DFT results

compound, space group, system, functional, remark, result, lab value
ZnS, -, "(110) thin film, thickness ~10 Å, Se replacing the outermost S atoms", PBEsol, -, mean distance to the nearest neighbour 2.300 Å; height between the outermost atoms 8.220 Å; distance from a replaced site to the nearest atom of the rest of the film 2.347 Å, -
tetragonal SiTe2 (110), I-42d, 6.7 Å thick film, PBE0@PBE, -, calculated band gap 2.26 eV, -
trigonal NbMoN2, P3m1, "neutral molybdenum-site vacancy (site 1 of 2), 32 atoms per supercell, pure elements as reference", r2SCAN, doubtful: it includes the strain energy of another functional's geometry, defect formation energy 2.48 eV, -
trigonal HgTe (10-10), P3221, 6.9 Å thick film, PBE, -, surface energy 0.17 J/m², -
Ge3N4, I-43d, "neutral Ge vacancy, 28-atom cell", rSCAN, -, net spin moment of the cell 4 μB; largest spin moment on one atom 0.558 μB, -
BiSbTe3, R3m, "sheet, 3 layers", PBEsol+D3, doubtful: it includes the strain energy of another functional's geometry, cleavage energy 0.60 J/m², -
monoclinic SnSSe, P21/m, "ultrathin sheet, 2L", PBE+D3(BJ), -, cleavage energy 0.35 J/m², -
orthorhombic HfTaNbC3 (010), Imm2, 6.7 Å thick film, PBEsol, -, surface energy 1.76 J/m², -
monoclinic ZrSiO4, C2, -, MACE-MPA-0 (machine-learned potential), -, volume 24.0 Å³ per atom, ZrSiO4 (I41/amd): volume = 10.86 Å³/atom (diffraction)
trigonal Pt6TiSi2, P3, "antimony-on-silicon substitution (site 1 of 2), substitution level 1/6", r2SCAN, -, density of states within about 0.4 eV of the Fermi level 0.276 states/eV per atom, -
tetragonal ordered CsCl0.5Br0.5, P4/mmm, "tellurium-on-bromine substitution, (001)-oriented, in-plane biaxial strain of +1.2%, 1 of 8 sites doped", PBEsol, -, calculated widest gap near the Fermi level 3.311 eV; calculated gap between filled and empty levels 0.000 eV, -
NiAs-type LaI (11-20), -, 9.9 Å thick film, r2SCAN+rVV10, -, density of states within about 0.2 eV of the Fermi level 0.789 states/eV per atom, -
rhombohedral GeSb2S2Te2, R3m, -, rVV10, -, calculated widest gap near the Fermi level 0.406 eV; calculated gap between filled and empty levels 0.406 eV, -
As4P3Br3, -, "neutral As vacancy (next to 1 As and 4 Br) in a sheet, 30-atom cell", PBE, -, height between the outermost atoms 4.201 Å; mean outward shift of the defect site's first shell of neighbours 0.015 Å; largest shift of a host atom 0.623 Å, -
triclinic Hf2ZrNb2S10, P1, "neutral hafnium-on-niobium antisite (site 1 of 2), cell size N_atoms = 30", PBE+D3(BJ), -, density of states within about 0.4 eV of the Fermi level 0.251 states/eV per atom, -
MnP2GeSe6, -, "neutral Se-on-P antisite in a sheet, 30-atom cell, from the pure elements", PBEsol, -, defect formation energy 1.29 eV, -
InSbTe2Se, -, sheet, HSE06, doubtful: it includes the strain energy of another functional's geometry, energy of mixing from InSbSe3 and InSbTe3 as such sheets 7.106 meV/atom, -
monoclinic AgSbBr4, P2/m, "ultrathin sheet, 2L", PBE0@PBE, -, ionization potential 7.45 eV, -
triclinic NbSeSBr2, P-1, -, LDA, -, hole mass (harmonic mean over directions) 2.150 m_e, -
tetragonal Si, I41/amd, "substitutional antimony, (001)-oriented, in-plane biaxial strain of -0.8%, 1 of 32 sites doped", PBE, -, calculated widest gap near the Fermi level 0.392 eV; calculated gap between filled and empty levels 0.000 eV, undoped Si (phase not stated): band gap = 1.12 eV (near room temperature)
orthorhombic ordered Ge0.5Si0.5O2, C2221, -, PBE, -, calculated smallest direct gap 4.119 eV, -
monoclinic HfZrTi2O8, P2, -, PBE0, -, calculated band gap 5.05 eV, -
zincblende GaSb (110), F-43m, 6.6 Å thick film, PBE+D3(BJ), -, electron affinity 4.48 eV, "electron affinity = 4.06 eV (single crystal, (110) face, photoelectric threshold minus gap)"
monoclinic ordered Ta0.75Nb0.25P, C2, -, PET-MAD-S 1.6 (machine-learned potential), -, shear modulus (Hill average) 99.05 GPa; Young's modulus (Hill average) 248.3 GPa; highest zone-centre vibration of the computed cell 382.8 cm⁻¹; energy of mixing from NbP and TaP in the I41md structure -1.128 meV/atom; Poisson's ratio (Hill average) 0.254; longitudinal speed of sound in a polycrystal 5.479 km/s, -